GGA-PBEsol gives the (111) surface of Ag (space group Fm-3m) (7.2 Å film) a work function Φ of 4.6 eV. In experiments on it, the work function is 4.6 eV (single crystal, (111) face, UPS secondary electron cutoff). r²SCAN predicts that MgZn3O4 (space group Cm, No. 8) has a calculated width of the largest electronic gap close to EF of 1.675 eV and a calculated highest occupied to lowest unoccupied eigenvalue gap of 1.675 eV. When Mg0.25Zn0.75O (alloy, wurtzite, P63mc) is measured, the band gap is 3.8 eV (film, 300 K, optical absorption). SevenNet-0+D3(BJ) (machine-learned potential) predicts that ReSTe (space group F-43m, No. 216) has a volume per atom of 21 Å³ per atom. In the lab, ReSTe (F-43m) shows a volume of 21.11 Å³/atom (296 K, diffraction). MACE-MPA-0+D3(BJ) (machine-learned potential) predicts that the (001) surface of CuP2 (space group P21/c) (13.9 Å film) has a surface energy of 1.4 J/m^2. GGA-PBEsol gives MnNi2Ge2 (space group Cmcm, No. 63) (remark: doubtful: it includes the strain energy of another functional's geometry) a formation energy of -0.2 eV per atom. PBE+D3(BJ) predicts that Pb substituting for Ti in TiSnF8 (space group Cmmm) (1 in 4) (remark: doubtful) has a ΔE_sub of 7.2 eV. GGA-PBEsol gives a (001)-oriented orthorhombic NiGe surface (8.8 Å slab) (remark: doubtful: it includes the strain energy of another functional's geometry) a surface energy of 1.8 J/m^2. PET-OMat-S (machine-learned potential) gives Pt2GeSi (space group Pmn21, No. 31) a formation energy of -0.6 eV per atom. HSE06@PBE predicts that a (11-20)-oriented InGaN2 surface (space group P3m1, No. 156) (10.1 Å slab) has an ionisation energy of 6.1 eV. GGA-PBEsol predicts that Al2PSb (space group R3m, No. 160) has a cell parameter a of 4.105 angstrom and a unit-cell edge length c of 20.24 angstrom. r²SCAN gives Li2TaNbO6 (space group R3, No. 146) a G_VRH of 79.38 GPa, a Hill-averaged Young's modulus of 196.6 GPa, a LiTaO3–LiNbO3 mixing energy (R3c endmembers as reference) of 1.968 meV/atom, a Poisson's ratio νH in the Hill approximation of 0.238, an isotropic aggregate VP of 6.183 km s⁻¹ and a S-wave velocity of the polycrystalline material of 3.624 km s⁻¹. PET-OMat-S (machine-learned potential) gives a (010)-oriented PtPdSi2 surface (space group Pmc21, No. 26) (18.2 Å slab) a surface energy of 1.8 J/m^2. DFT-LDA gives W2Se3Te (space group Pmc21) (remark: doubtful) an effective mass of electrons of 0.44 m0. GGA-PBEsol predicts that a (110)-oriented TaVWSi6 surface (space group I4mm, No. 107) (6.8 Å slab) has an average distance from each atom to its closest neighbor of 2.539 angstrom, a distance between the top and bottom atomic planes of the slab of 4.636 angstrom and a shortest interatomic contact of 2.452 angstrom. GGA-PBE gives a (0001)-oriented alpha-quartz SiO2 surface (space group P3221, No. 154) (9.2 Å slab) an average distance from each atom to its closest neighbor of 1.608 angstrom, a distance between the top and bottom atomic planes of the slab of 8.462 angstrom and a shortest interatomic contact of 1.533 angstrom. PBE+D3(BJ) gives a free-standing 2D crystal of MgCdCl2Br2 (space group Cm, No. 8) (number of layers: 3) a calculated smallest valence-to-conduction band gap at the same k-point of 3.519 eV. SevenNet-l3i5 (machine-learned potential) gives SnGeO4 (space group Cmmm) a compression modulus of 190 GPa. GGA-PBE gives a (110)-oriented VCoSi surface (space group F-43m, No. 216) (15.3 Å slab) a work function Φ of 4.4 eV. r²SCANh predicts that AlGaIn2O6 (space group R3, No. 146) (remark: doubtful: it includes the strain energy of another functional's geometry) has an AlInO3–GaInO3 mixing energy (R3c endmembers as reference) of 3.547 meV/atom. PBE+U gives Li3In2CoO6 (space group C2/m) a volume per atom of 10 Å³ per atom. SevenNet-l3i5+D3(BJ) (machine-learned potential) gives ScIn2GaN4 (space group R-3m, No. 166) a volume per atom of 12 Å³ per atom. GGA-PBE gives a neutral Ag-site vacancy in chalcopyrite AgGaS2 (space group I-42d, No. 122) (32-atom simulation cell) (remark: doubtful) a total spin magnetic moment of the cell of 0.041 μ_B and a maximum local spin moment of 0.003 μ_B. PBE+D3(BJ) gives NbWS2Se2 (space group Cm) a volume per atom of 19 Å³ per atom. GGA-PBE predicts that a (11-20)-oriented rhombohedral Sb surface (4.4 Å slab) has a D(E) averaged from about 0.2 eV below to about 0.2 eV above EF of 0.303 states/eV per atom.